We ran PBE on cadmium at the indium position (site 1 of 4) in In2GaN3 (space group P3m1, #156) (25% Cd doping) and found that its lattice constant a is 3.440 Å, its lattice constant c is 17.22 Å, its mean distance from the doped site to its 4 nearest neighbours is 2.222 Å and its change in volume per atom is 0.373 %.
When NaBi4O6I (space group P6/mmm, #191) is calculated with PBEsol, the lattice constant a is 6.014 Å, the lattice constant c is 9.521 Å, the density is 6.023 g/cm³, the mean distance to the nearest neighbour is 2.349 Å and the mean distance from Na to its 12 nearest neighbours is 3.418 Å.
We ran PBEsol on TiGeSi (space group C2/c) and found that its lattice constant a is 4.872 Å, its lattice constant b is 8.363 Å, its lattice constant c is 4.950 Å, its density is 5.616 g/cm³, its mean distance to the nearest neighbour is 2.564 Å and its β of the conventional cell is 119.4 °.
When a sheet of SnBi2Te4 is calculated with PBEsol, the lattice constant a is 4.363 Å and the height between the outermost atoms is 11.16 Å.
We ran LDA on TaMoN2 (space group P-3m1) and found that its lattice constant a is 2.849 Å, its lattice constant c is 5.694 Å, its density is 12.65 g/cm³, its mean distance to the nearest neighbour is 2.171 Å and its shortest distance between two atoms is 2.167 Å.
We ran PBE+D3(BJ) on antimony at the tellurium position in bismuth tellurochloride (space group P6_3mc, #186) (+4.5% biaxial strain in the (0001) plane (indexed on the ordered cell), 12.5% Sb doping) and found that its lattice constant a is 4.435 Å and its mean distance from the doped site to its 3 nearest neighbours is 3.034 Å.
When a sheet of Si3H is calculated with PBEsol, the lattice constant a is 3.847 Å and the height between the outermost atoms is 10.03 Å.
We ran PBE+D3(BJ) on bismuth at the tellurium position in Mo2SSe2Te (space group P3m1, #156) (doped at 1 in 4, biaxially strained by +1.6% in the (0001) plane) and found that its lattice constant a is 3.349 Å, its lattice constant c is 12.76 Å, its mean distance from the doped site to its 3 nearest neighbours is 2.874 Å and its change in volume per atom is 0.335 %.
We ran rev-vdW-DF2 on GeBiSbTe4 (space group Pm, #6) and found that its lattice constant a is 7.481 Å, its lattice constant b is 4.318 Å, its lattice constant c is 14.05 Å, its density is 6.795 g/cm³, its mean distance to the nearest neighbour is 3.004 Å and its β of the conventional cell is 100.3 °.
We ran PBE on Zn substituting for Ga in InGaAlP3 (space group P3m1) (1 in 4) and found that its lattice constant a is 3.980 Å, its lattice constant c is 9.854 Å, its mean distance from the doped site to its 4 nearest neighbours is 2.407 Å and its change in volume per atom is -0.451 %.
When KAg2SbTe4 (space group I-42m, #121) is calculated with PBEsol, the lattice constant a is 7.294 Å, the lattice constant c is 10.50 Å, the density is 5.274 g/cm³, the mean distance to the nearest neighbour is 2.836 Å and the shortest distance between two atoms is 2.745 Å.
We ran PBEsol on LiBeAs (space group P4/nmm, #129) and found that its lattice constant a is 3.728 Å, its lattice constant c is 6.179 Å, its density is 3.514 g/cm³, its mean distance to the nearest neighbour is 2.432 Å and its shortest distance between two atoms is 2.324 Å. When it is measured, a = 3.749, c = 6.219 Å (X-ray diffraction) and the density is 3.41 g/cm³ (ZrSiS type, single crystal).
When W2SSe3 (space group P3m1) is calculated with r2SCAN+D3(BJ), the lattice constant a is 3.265 Å and the lattice constant c is 12.90 Å.
We ran PBE on NiAs-type IrSn and found that its lattice constant a is 4.026 Å, its lattice constant c is 5.647 Å, its density is 13.03 g/cm³, its mean distance to the nearest neighbour is 2.719 Å and its shortest distance between two atoms is 2.719 Å. As measured, it has a = 3.988, c = 5.567 Å (NiAs type).
We ran PBE on mercury at the indium position in indium(I) bromide (space group Cmcm, #63) (site fraction 1/12) and found that its lattice constant a is 4.705 Å, its lattice constant b is 12.64 Å, its lattice constant c is 4.433 Å, its mean distance from the doped site to its 5 nearest neighbours is 3.364 Å and its change in volume per atom is -3.708 %.
We ran PBE on phosphorus at the tin position in PtSnSe (space group P2_13, #198) (site fraction 1/8) and found that its lattice constant a is 6.327 Å, its mean distance from the doped site to its 4 nearest neighbours is 2.450 Å and its change in volume per atom is -1.829 %.
When chlorine at the carbon position (site 2 of 3) in ZrTa4C5 (space group R-3m, #166) (site fraction 1/20) is calculated with r2SCAN, the lattice constant a is 3.206 Å, the lattice constant c is 39.42 Å, the mean distance from the doped site to its 6 nearest neighbours is 2.517 Å and the change in volume per atom is 2.213 %.
We ran rev-vdW-DF2 on arsenic at the selenium position in MoSeTe (space group P-3m1, #164) (site fraction 1/8) and found that its lattice constant a is 3.429 Å, its lattice constant c is 13.38 Å, its mean distance from the doped site to its 3 nearest neighbours is 2.537 Å and its change in volume per atom is -0.725 %.
We ran PBEsol on SrCaTi2O6 (space group I-42m, #121) and found that its lattice constant a is 5.413 Å, its lattice constant c is 7.814 Å, its density is 4.634 g/cm³, its mean distance to the nearest neighbour is 2.059 Å and its shortest distance between two atoms is 1.949 Å.
When Zn substituting for Cu in chalcopyrite CuAlS2 (space group I-42d) (1 in 8) is calculated with PBE, the lattice constant a is 5.372 Å, the lattice constant c is 10.56 Å, the mean distance from the doped site to its 4 nearest neighbours is 2.385 Å and the change in volume per atom is 1.522 %.
When Ti2GeSi3 (space group C2) is calculated with PBEsol, the lattice constant a is 4.820 Å, the lattice constant b is 8.268 Å, the lattice constant c is 4.909 Å, the density is 4.922 g/cm³, the mean distance to the nearest neighbour is 2.545 Å and the β of the conventional cell is 119.4 °.
We ran PBEsol on PbCdSe2 (space group R-3m) and found that its lattice constant a is 4.156 Å and its lattice constant c is 20.26 Å.
When PrSbTe (space group P4/nmm, #129) is calculated with PBE, the lattice constant a is 4.372 Å, the lattice constant c is 9.442 Å, the density is 7.183 g/cm³, the mean distance to the nearest neighbour is 3.171 Å and the shortest distance between two atoms is 3.091 Å.
When NiZnAl4 (space group I422, #97) is calculated with r2SCAN, the lattice constant a is 6.037 Å, the lattice constant c is 4.769 Å, the density is 4.434 g/cm³, the mean distance to the nearest neighbour is 2.507 Å and the shortest distance between two atoms is 2.385 Å.
We ran PBEsol on In5GaN6 (space group P3m1, #156) and found that its lattice constant a is 3.477 Å and its lattice constant c is 16.95 Å.
When titanium at the chromium position in C15 NbCr2 (site fraction 1/16) is calculated with PBE, the lattice constant a is 6.978 Å, the mean distance from the doped site to its 6 nearest neighbours is 2.530 Å and the change in volume per atom is 1.368 %.
When OsRuB4 (space group Pmm2) is calculated with PBEsol, the lattice constant a is 2.857 Å, the lattice constant b is 4.649 Å, the lattice constant c is 4.042 Å, the density is 10.35 g/cm³, the mean distance to the nearest neighbour is 1.932 Å and the shortest distance between two atoms is 1.813 Å.
We ran PBE on gallium at the silicon position (site 3 of 4) in HfTiSi4 (space group Amm2, #38) (12.5% Ga doping) and found that its lattice constant a is 3.634 Å, its lattice constant b is 3.644 Å, its lattice constant c is 14.08 Å, its mean distance from the doped site to its 8 nearest neighbours is 2.683 Å and its change in volume per atom is 1.060 %.
When aluminum at the cadmium position in CsYCdSe3 (space group Cmcm, #63) (25% Al doping) is calculated with r2SCAN, the lattice constant a is 4.282 Å, the lattice constant b is 16.12 Å, the lattice constant c is 11.13 Å, the mean distance from the doped site to its 4 nearest neighbours is 2.395 Å and the change in volume per atom is -0.255 %.
We ran PBEsol on barium at the strontium position in MgCu2-type SrAl2 (12.5% Ba doping) and found that its lattice constant a is 8.228 Å, its mean distance from the doped site to its 16 nearest neighbours is 3.470 Å and its change in volume per atom is 0.905 %.
We ran PBEsol on rock-salt CsCl (space group Fm-3m) and found that its lattice constant a is 6.888 Å, its density is 3.422 g/cm³, its mean distance to the nearest neighbour is 3.444 Å and its shortest distance between two atoms is 3.444 Å. As measured, CsCl (Fm-3m) has a = 6.94 Å (β, NaCl type) and a density of 3.23 g/cm³ (halite type, high-temperature phase).
When Pb substituting for Ga (site 1 of 3) in InGaSb2 (space group P3m1) (16.7% Pb) is calculated with PBEsol, the lattice constant a is 4.511 Å, the lattice constant c is 22.24 Å, the mean distance from the doped site to its 4 nearest neighbours is 2.959 Å and the change in volume per atom is 3.275 %.